Computed values

Task: estimate the PBEsol result for PtPdAl₂ (No. 123).
Answer: density of states within about 0.4 eV of the Fermi level 0.335 states/eV per atom

Task: estimate the LDA result for the (0 0 1) surface plane of zirconium germanate (No. 88) (thickness t = 10.7 Å).
Answer: ionization potential 7.84 eV

Q: What does PBEsol give for the (112̄0) surface plane of AlBAs₂ (No. 160) (thickness t = 7.4 Å)?
A: The ionization potential is 5.13 eV.

Task: estimate the HSE06@PBE result for the (1 0 0) surface plane of beta-NaFeO2-type zinc germanium nitride (thickness t = 5.4 Å).
Answer: ionization potential 6.63 eV

Task: estimate the r2SCAN result for a neutral Ge vacancy (next to 1 Ge and 3 Si) in Sn2SiGe3 (P3m1) (24-atom cell).
Answer: density of states within about 0.4 eV of the Fermi level 0.236 states/eV per atom

Q: What does PBE give for molybdenum on the titanium site in SiTiN₂ (No. 166) (site fraction 1/7)?
A: The density of states within about 0.4 eV of the Fermi level is 0.256 states/eV per atom.

Q: What does PBEsol give for Al₃InAsSb₃ (No. 160)?
A: The electron effective mass is 0.14 m_e.

Task: estimate the PBE+D3(BJ) result for the (0001) surface plane of β-silicon nitride (No. 176) (thickness t = 4.4 Å).
Answer: ionization potential 6.04 eV

Q: What does PBEsol give for arsenic on the tellurium site (next to 3 Sb) in a sheet of BiSbSTe₂ (x_As = 25%) (remark: doubtful: the k-mesh, or the interpolation on it, may be too coarse)?
A: The work function is 5.10 eV.

Experimentally, CoPt (P4/mmm) has a volume of 13.34 Å³/atom (diffraction).
Task: estimate the MEAM (force field) result for L11 CoPt (No. 166).
Answer: volume 13.6 Å³/atom

Task: estimate the PBE result for the (110) surface of θ-Al2O3 (C2/m) (8.6 Å film).
Answer: ionization potential 6.42 eV

Task: estimate the HSE06@PBE result for the (111) surface of fluorite-type SrCl2 (Fm-3m) (4.0 Å film).
Answer: ionization potential 8.22 eV

Q: What does LAK give for neutral lead on the tellurium site (site 3 of 3) in Pb₂SeTe (No. 6) (24-atom supercell)?
A: The net spin moment of the cell is 2 μB and the largest spin moment on one atom is 0.387 μB.

Task: estimate the PBEsol result for neutral lithium on the silver site in Heusler LiAg₂Sn (No. 225) (32-atom supercell).
Answer: mean outward shift of the defect site's first shell of neighbours 0.012 Å and largest shift of a host atom 0.033 Å

Task: estimate the vdW-DF-cx result for Sc4AlInN6 (Cmmm) (remark: doubtful: the cell and its end members may not have kept one structure).
Answer: energy of mixing from Sc2InN3 and Sc2AlN3 in the I4/mmm structure 20.52 meV/atom

Q: What does PBE+D3(BJ) give for WSTe (No. 160)?
A: The formation energy is -0.45 eV/atom.

Task: estimate the PBE result for Pt₃NiGe₂Si₂ (No. 6).
Answer: density of states within about 0.4 eV of the Fermi level 0.292 states/eV per atom

Task: estimate the PBEsol result for W₂MoSi₆ (No. 139) (remark: without LO-TO splitting).
Answer: highest zone-center phonon 448 cm-1

Experiment gives unstrained NiCl2 (CdCl2 type, R-3m) an ordered moment of 2.11 μB (for Ni).
Task: estimate the WC result for CdCl2-type nickel chloride (ε_biaxial = -2%, strain plane (0001)).
Answer: largest spin moment on one atom 1.447 μB

Q: What does LDA give for the (100) surface of In5P4As (I-4m2) (8.5 Å film) (remark: doubtful: it includes the strain energy of another functional's geometry)?
A: The surface energy is 0.73 J/m2.

Task: estimate the r2SCAN+rVV10 result for B20 nickel monosilicide.
Answer: density of states within about 0.2 eV of the Fermi level 0.311 states/eV per atom

Task: estimate the HSEsol result for the (010) surface of NaAgH2F4 (C2/m) (8.8 Å film).
Answer: calculated band gap 4.67 eV

Q: What does PBEsol give for the (010) surface of In2Al2PAs3 (Cm) (6.2 Å film)?
A: The electron affinity is 4.86 eV.

Task: estimate the PBEsol result for the (1 1 0) surface plane of beta-lutetium pyrosilicate (thickness t = 10.6 Å).
Answer: surface energy 1.07 J/m2